Computed values

At the SevenNet-0 (machine-learned potential) level, monoclinic Hg5S4Se in Cm shows a bulk modulus of 46 GPa.
At the HSE06 hybrid DFT level, tetragonal Y2SiMoO8 in I-4 (+2.4% biaxial strain in the (001) plane) shows a calculated band gap of 3.67 eV.
At the PET-OMat-S (machine-learned potential) level, NiCo2SiGe in P-6m2 shows a bulk modulus of 182 GPa.
At the TM level, trigonal CuNb2CS2 in P3m1 shows a calculated band gap of 0.00 eV.
According to TM, CsCl-type RuSi (+2.25% shear strain between [110] and [001]) has a calculated band gap of 0.00 eV. As measured, unstrained RuSi (P213) has a band gap of 0.31 eV (activated resistivity).
According to DFT-LDA, cubic YAgCs2Cl6 in Fm-3m (on the lattice of Cs2AgSbCl6) has a calculated smallest direct gap of 3.955 eV.
According to DFT (PBEsol), monoclinic PdLiKO2 in C2/m has a lowest optical phonon at the zone centre (negative if imaginary) of -54.63 cm⁻¹, a mean electronic relative permittivity of 4.066 and a long-wavelength refractive index (mean over directions) of 2.016.
According to PET-MAD-S 1.6 (machine-learned potential), cubic Zn2CuRu in Fm-3m has a shear modulus (Hill average) of 55.06 GPa, a Young's modulus (Hill average) of 148.2 GPa, an elastic constant C11 of 191.5 GPa, an elastic constant C12 of 144.8 GPa, an elastic constant C44 of 96.55 GPa and a Poisson's ratio (Hill average) of 0.346.
At the HSE06 hybrid DFT level, orthorhombic TiLi2K2Te4 in C222 shows a calculated smallest direct gap of 1.851 eV.
According to HSE06 hybrid DFT, monoclinic PbSnRh10 in C2/m (+2% uniaxial strain along [100]) has a calculated band gap of 0.00 eV.
At the DFT (PBEsol) level, monoclinic HgAu2SiS2Se2 in C2 shows a static dielectric constant of 12.1.
At the rVV10 level, trigonal GaB2N2As in P3m1 (remark: without LO-TO splitting) shows a highest zone-center phonon frequency of 1011 cm-1.
At the AM05 level, tetragonal CdMgSe2 in I-42d shows a calculated band gap of 1.70 eV.
At the PBEsol+DMFT level, Ta3W2Ru in P4/mmm shows a largest lasting moment of a d shell in the paramagnet of 0.078 μB, a largest instantaneous moment of a d shell of 1.495 μB and a mass enhancement of the quasiparticles of 1.024.
According to rVV10, H2HgNCl in Pmma (-1% uniaxial strain along [010]) has a lowest optical phonon at the zone centre (negative if imaginary) of 42.81 cm⁻¹.
According to r2SCAN+rVV10, rhombohedral HfSe2 in R-3m (on the lattice of TiSe2) has a density of states within about 0.2 eV of the Fermi level of 0.109 states/eV per atom.